First-principles data

crystal	space group	case	method	remark	result	experimental value
zinc metasilicate	C2/m	-	HSE06@PBE	-	computed band-gap energy 4.8 eV	-
ZnSnO3	C2/m	-	HSE06@PBE	-	computed band-gap energy 2.4 eV	ZnSnO3 (R-3): optical gap = 3.7 eV (at an unstated temperature, by optical absorption)
InAlN₂	I4̄2d	(1 1 0) facet, slab thickness = 10.1 Å	PBE0@PBE	-	electron affinity χ 3.8 eV	-
L10 NiPt	P4/mmm	-	PET-OMat-S (machine-learned potential)	-	average volume per atom 13 Å^3/atom	-
TaNbO5	Pmn21	N substituting for O (next to 2 Ta), 5% N	LDA	-	total magnetic moment per cell 0.999 μ_B; max. atomic spin moment ms 0.498 μ_B	-
MnP-type palladium monosilicide	-	(0 1 0) facet, slab thickness = 3.5 Å	PET-OMAD-S (machine-learned potential)	-	γ_surf 1.5 J/m²	-
Pb₂TeS	P4/mmm	(1 1 0) facet, slab thickness = 9.4 Å	LDA	doubtful: the gap is so narrow that the bands may be crossed or inverted	computed direct band gap 0.089 eV	-
FeCo	P6̄m2	(112̄0) facet, slab thickness = 7.3 Å	PBEsol	doubtful	density of states N(E) averaged over approximately EF ± 0.2 eV 2.481 states/eV per atom	-
Ti₄GeSi₇	C2	Ga_{Si} center (site 1 of 5), Ga doping level: 14.3%	PBE	-	lattice parameter a 4.870 Å; unit cell dimension b 8.362 Å; unit cell dimension c 8.673 Å; doped-site bond distance d_avg, averaged over the 10 nearest neighbours 2.727 Å; change in average atomic volume 2.211 %	-
CdZnSe₂	R3m	-	PBE+D3(BJ)	-	computed direct band gap 0.833 eV	CdZnSe2 (alloy, F-43m): band gap = 2.1 eV (experimental value quoted from Adachi's 2009 compilation)
PdAuSn₈	C222	-	PET-OMat-S (machine-learned potential)	-	Voigt–Reuss–Hill shear modulus 15.58 GPa; Young's modulus E in the Hill approximation 42.33 GPa	-
Sr₂HfZrS₅O	Cm	-	LDA	-	calculated density 4.989 g/cm3; mean NN distance 2.410 Å; lattice parameter a 8.716 Å; unit cell dimension b 9.930 Å; unit cell dimension c 6.465 Å; ∠(a, c) of the conventional cell 132.4 deg	-
arsenic trisulfide	-	neutral V_{As} center (site 3 of 4) in a sheet, 20 atoms per supercell	PBE	doubtful	vacuum work function 4.8 eV	-
K₂BiSbO₆	R3	-	MACE-MPA-0 (machine-learned potential)	-	Voigt–Reuss–Hill shear modulus 27.93 GPa; Young's modulus E in the Hill approximation 72.80 GPa; largest normal-mode wavenumber at the simulation cell's Brillouin-zone center 575.1 cm⁻¹; mixing enthalpy with respect to R3̄ KSbO₃ and R3̄ KBiO₃ 7.82 meV per atom; Poisson's ratio from the Hill-averaged bulk and shear moduli 0.303; longitudinal sound velocity vl (polycrystalline) 4.459 km/s	-
tungsten disulfide	P6₃/mmc	-	LDA	-	computed widest gap in the density of states around EF 0.828 eV; computed E_LUMO − E_HOMO 0.828 eV	band gap = 1.4 eV (indirect, bulk)
HfSn3O8	P2/m	-	LDA	doubtful: it includes the strain energy of another functional's geometry	formation enthalpy -2.5 eV/atom	-
Mo₃S₄Te₂	-	neutral V_{S} center (site 3 of 4) in a sheet, 27 atoms per supercell	LDA	doubtful	electron affinity χ 4.1 eV	-
TiVSi₄	F222	(1 1 0) facet, slab thickness = 8.1 Å	PET-OMat-S (machine-learned potential)	-	γ_surf 2.3 J/m²	-
AgPdMn₂As₂	P4̄m2	(0 0 1) facet, slab thickness = 19.5 Å	PBEsol	not the ground state	density of states N(E) averaged over approximately EF ± 0.2 eV 0.501 states/eV per atom; spin polarisation of the electronic states near the Fermi level -18.80 %; max. atomic spin moment ms 3.914 μ_B	-
In2GaAs3	P3m1	(11-20) surface, 6.4 Å film	PBE	-	mean NN distance 2.574 Å; film thickness (nucleus to nucleus) 4.908 Å; minimum interatomic distance 2.466 Å	-
MoAl₅	P6₃22	neutral V_{Al} center (site 2 of 3), Mo-rich environment, 48 atoms per supercell	PET-OMat-S (machine-learned potential)	-	E_f 1.2 eV	-
HfZr3	Imm2	-	PET-OMAD-S (machine-learned potential)	-	Voigt–Reuss–Hill shear modulus 34.08 GPa; Young's modulus E in the Hill approximation 90.92 GPa; largest normal-mode wavenumber at the simulation cell's Brillouin-zone center 173.8 cm⁻¹; mixing energy relative to Hf and Zr in the P63/mmc structure -0.198 meV per atom; Poisson's ratio from the Hill-averaged bulk and shear moduli 0.334; longitudinal sound velocity vl (polycrystalline) 4.027 km/s	-
Al4AsSb3	P-43m	-	r2SCAN	-	formation enthalpy -0.3 eV/atom	-
ScGa₃O₆	Cm	neutral V_{O} center (next to 3 Ga), 30 atoms per supercell	HSE06	-	computed widest gap in the density of states around EF 3.943 eV; computed E_LUMO − E_HOMO 3.943 eV	-
AuAg₃	P6₃/mmc	-	PBEsol	-	lattice parameter a 5.736 Å; unit cell dimension c 4.699 Å; calculated density 12.91 g/cm3; mean NN distance 2.866 Å; minimum interatomic distance 2.866 Å	-
Sb₆SSe₄Te₄	Cm	sheet, 1 ML	r²SCAN+D3(BJ)	doubtful	electron affinity χ 4.5 eV	-
K₃NbO₈	I4̄2m	neutral V_{K} center (12-fold site), 24 atoms per supercell	r²SCAN+rVV10	-	computed widest gap in the density of states around EF 3.057 eV; computed E_LUMO − E_HOMO 0.000 eV	-
diplatinum silicide	P31m	neutral Pt_{Si} center (site 2 of 2), 27 atoms per supercell	PBEsol	-	mean outward NN displacement Δr around the defect 0.109 Å; maximum atomic displacement in the host lattice 0.276 Å	-
LuScTa₂O₈	C2	neutral V_{Ta} center (site 1 of 2), 24-atom supercell, referenced to the pure elements	SevenNet-l3i5 (machine-learned potential)	-	E_f 16.2 eV	-
Fe₄Co	I4/mmm	(0 0 1) facet, slab thickness = 14.1 Å	WC	-	magnetic moment per atom 2.4 Bohr magnetons per atom	-
germanium	P4₃2₁2	(0 0 1) facet, hydrogen-terminated film, 9.0 Å thick	PBEsol	-	electron affinity χ 3.8 eV	-
MnPd4Zn	P21/m	-	LDA	not the ground state	density of states N(E) averaged over approximately EF ± 0.4 eV 0.442 states/eV per atom; spin polarisation of the electronic states near the Fermi level 5.30 %; max. atomic spin moment ms 3.994 μ_B	-